Simulation summary

compound & space group & case & lab value & method & result \\
\hline
ScRh4Al6 & P-6m2 & - & - & r2SCAN meta-GGA & mean atomic volume 15.6 Å3/atom \\
LiHgBS3 & Cc & - & - & r²SCAN+rVV10 & wavenumber of the softest optical phonon 23 cm^-1; highest Γ-point phonon frequency including LO–TO splitting 901 cm^-1; total width of the hyperbolic bands 200 cm^-1 \\
Al3AsSe2S & Amm2 & - & - & r²SCAN+rVV10 & net magnetic moment μ 0.00 μ_B/atom \\
Na2PtH4 & I4/mmm & - & - & r2SCAN meta-GGA & ΔH_f -0.36 eV atom⁻¹ \\
Zr2NbH2 & I4/mmm & - & - & r2SCAN meta-GGA & mean atomic volume 13.9 Å3/atom \\
YAu5 & F-43m & no spin & - & r2SCAN meta-GGA & mean atomic volume 19.4 Å3/atom \\
Cd7In2Te10 & C2 & - & - & r²SCAN+rVV10 & maximum eigenvalue of the hole effective-mass tensor 1.23 m_e; splitting between the top two valence bands at the VBM 0.00 eV; minimum energy separation to the next conduction band for states near the CBM 1.09 eV; minimum splitting between the top two valence bands near the VBM 0.00 eV; splitting between the spin-up and spin-down conduction band minima 0.00 eV; energy separation between the VBM and the opposite-spin valence band edge 0.00 eV \\
BaIn2Sb2 & P6_3/mmc & - & - & r²SCAN+rVV10 & hyperbolic window width ΔE 0.00 eV; CIELAB chroma 6; CIE L* 74; a* (+ red, − green) 0.00; b* component in CIE L*a*b* color space -6; flat-surface absorptance averaged over the solar spectrum 57 % \\
KSnAs & P63mc & - & - & r²SCAN+rVV10 & average effective mass of the heavier carrier 0.41 m_e \\
Ag2ZnP2O7 & P4_2/mnm & - & volume = 13.11 Å³/atom (diffraction) & r2SCAN meta-GGA & mean atomic volume 13.1 Å3/atom \\
Li2PdPt & Imm2 & - & - & DFT (PBEsol) & phonon-limited electrical resistivity at 300 K in the lowest-resistivity direction 2.85 μΩ-cm; ρ_max/ρ_min over crystal directions 4.26; square-wire resistivity ρ (w = 8 nm, T = 300 K) 6.9 μΩ-cm \\
GeSeS & I2_12_12_1 & - & - & HSE06 hybrid DFT & mean atomic volume 26.7 Å3/atom \\